Calculations on Ni2CuSn (Amm2) with PET-OMat-S (machine-learned potential) yield an incompressibility of 148 GPa. Calculations on CuNiTi2 (P21/m) with DFT (LDA) yield a minimum first-shell distance around Cu of 2.488 angstrom and a longest Cu–neighbour distance in the first coordination sphere of 2.617 angstrom. With EAM (force field), we obtain for Co6MoW (P-6m2) (+3% axial strain along [11-20] at fixed cross-section) a strain energy Es of -45.56 meV per atom and a σ (uniaxial, tension positive) of -4.016 GPa. Calculations on monoclinic indium orthoniobate (+3.6% [001]/[010] shear strain) with PET-OMat-S+D3(BJ) (machine-learned potential) yield a strain energy Es of 3.192 meV per atom and a τ_shear of 2.270 GPa. Calculations on Sc3YIn2Ga3N9 (P31m) (-3% uniaxial strain along [1-100], other dimensions held) with PET-MAD-S 1.6 (machine-learned potential) yield a strain energy Es of 12.62 meV per atom and a σ (uniaxial, tension positive) of -12.42 GPa. With MACE-MPA-0 (machine-learned potential), we obtain for InNi2YLu (Amm2) ((100) plane strained biaxially by +3%) a strain energy Es of 12.16 meV per atom and a ⟨σ∥⟩ (tension positive) of 3.124 GPa. With DFT-PBE, we obtain for Al3P2As (P3m1) (uniaxial strain ∥ [0001]: +0.5%) a strain energy Es of 0.253 meV per atom and a σ (uniaxial, tension positive) of 0.735 GPa. Calculations on MnBr2 (manganese dibromide) (C2/m) with rVV10 yield a magnetic moment per atom of 0.00 Bohr magnetons per atom. Calculations on CuAu-ordered GaAlAs2 (P-4m2) (+2% biaxial strain in the (001) plane) with DFT (LDA) yield a computed energy band gap of 0.80 eV. With rSCAN, we obtain for Sn4Ag2HfCa (P4/mmm) (remark: doubtful: it includes the strain energy of another functional's geometry) an E_f of -0.20 eV atom⁻¹. With DFT-r2SCAN, we obtain for MoW3VC4N (Cm) (uniaxial strain ∥ [100]: +1.5%) a longest Mo–neighbour distance in the first coordination sphere of 2.222 angstrom and a ⟨ε⊥⟩ of -0.280 %. With DFT (LDA), we obtain for CrB-type YGe a frequency of the lowest Γ-point optical mode (negative values denote imaginary frequencies) of 110.9 cm-1. Calculations on SnMgBi2O6 (P4/mmm) with DFT-PBEsol yield a ρ of 8.709 g/cm^3, a ⟨dNN⟩ of 2.105 angstrom, an a of 3.951 angstrom, a lattice parameter c of 8.025 angstrom and a mean bond length between the Bi site and its 12 nearest neighbours of 2.817 angstrom. Calculations on AlIn2N2As (Imm2) with MACE-MPA-0 (machine-learned potential) yield an E_f of -0.27 eV atom⁻¹. With DFT (LDA), we obtain for CoIr (R-3m) (+1.6% axial strain along [11-20] at fixed cross-section) (remark: not the ground state) a magnetic moment per atom of 0.72 Bohr magnetons per atom. Calculations on PbBr2 (Cmce) (+1% biaxial strain in the (001) plane) with rev-vdW-DF2 yield a strain energy Es of 0.554 meV per atom and a ⟨σ∥⟩ (tension positive) of 0.276 GPa. Calculations on Au2WS4 (Ima2) with DFT (LDA) (remark: doubtful: it includes the strain energy of another functional's geometry) yield an energy relative to the P-42m ordering of 192.9 meV per atom. With SevenNet-l3i5 (machine-learned potential), we obtain for WHfO5 (Cc) a polycrystalline shear modulus in the Voigt-Reuss-Hill approximation of 53.26 GPa, a Hill-averaged Young's modulus of 135.1 GPa, an isotropic Poisson ratio (VRH) of 0.268, a polycrystalline longitudinal elastic wave velocity vl of 4.519 km s⁻¹, a polycrystalline shear wave velocity of 2.543 km s⁻¹ and a Debye temperature from elastic constants of 360.7 K. Calculations on Co2SiGe (Pmc21) with DFT-PBE yield a ρ of 7.295 g/cm^3, a ⟨dNN⟩ of 2.310 angstrom, an a of 3.044 angstrom, a b of 6.085 angstrom, a lattice parameter c of 5.372 angstrom and a mean bond length between the Co site and its 10 nearest neighbours of 2.544 angstrom. With DFT-PBE, we obtain for Pt (platinum) (Fm-3m) a density of electronic states g(E) within roughly 0.2 eV on either side of the Fermi level of 1.907 states/eV per atom, a mean Fermi velocity ⟨vF⟩ of 4.055 10⁵ m/s, a polycrystalline shear modulus in the Voigt-Reuss-Hill approximation of 48.22 GPa, a Hill-averaged Young's modulus of 135.7 GPa, an elastic stiffness constant C11 of 282.8 GPa and an elastic stiffness constant C12 of 222.0 GPa. Experiment gives it a shear modulus of 61 GPa (fcc), a Young's modulus of 168 GPa (fcc), a C11 of 347 GPa (fcc) and a C12 of 250.7 GPa (single crystal, 300 K). With PET-MAD-S 1.6 (machine-learned potential), we obtain for Cd3SSe2 (Immm) a volume of 22.0 A^3/atom. Calculations on GeSi2N4 (Pm) ((100) plane strained biaxially by -3.6%) with GFN1-xTB (tight binding) yield a strain energy Es of 29.64 meV per atom and a ⟨σ∥⟩ (tension positive) of -11.51 GPa. Calculations on γ′-GaNi3 with DFT-PBEsol yield a frequency of the lowest Γ-point optical mode (negative values denote imaginary frequencies) of 163.2 cm-1. Calculations on GaInAl2O6 (R3) with DFT (LDA) yield a volume of 9.5 A^3/atom. Calculations on MgSiO3 (C2/m) with DFT-PBEsol yield an a of 12.53 angstrom, a b of 2.902 angstrom, a lattice parameter c of 5.607 angstrom, a ρ of 3.325 g/cm^3, a ⟨dNN⟩ of 1.704 angstrom and an interaxial angle β in the conventional cell of 100.3 degrees. Measurements on MgSiO3 (high clinoenstatite (triclinic)) find a density of 3.075 g/cm³ (298 K). With Tersoff (force field), we obtain for zinc-blende GaN (F-43m) a volume of 11.4 A^3/atom. Experimentally, GaN (P63mc) has a volume of 11.52 Å³/atom (diffraction). Calculations on GeO2 (germanium oxide) (P6322) with DFT-PBE yield an average ε∞ of 2.655, a n_avg (long-wavelength limit, mean over directions) of 1.629 and a birefringence (ne − no) of 0.012. When GeO2 (P42/mnm) is measured, the electronic permittivity is 4.4 (along c). When GeO2 (hexagonal, P3121) is measured, the size of the birefringence is 0.04. When GeO2 (phase not stated) is measured, the refractive index is 2.016 (at 589 nm, cation coordination 6, mean if anisotropic). Calculations on Na2HgI4 (I-4) (+2% biaxial strain in the (001) plane, other dimensions held) with HSE06@PBE yield a computed smallest direct gap of 3.233 eV. Calculations on HfZrO4 (P-4m2) (+0.8% uniaxial strain along [001]) with DFT-PBE yield a ⟨ε⊥⟩ of -0.075 %. Calculations on a 2D sheet of As2SeTe2 with DFT-PBEsol (remark: doubtful) yield a computed smallest direct gap of 0.993 eV. With DFT-PBE, we obtain for Si2CO6 (C222) a frequency of the lowest Γ-point optical mode (negative values denote imaginary frequencies) of -141.1 cm-1 and an average ε∞ of 2.571. Calculations on Sc2Fe5CoB2 (P4/mbm) with DFT-PBE yield an a of 8.698 angstrom and a lattice parameter c of 3.026 angstrom.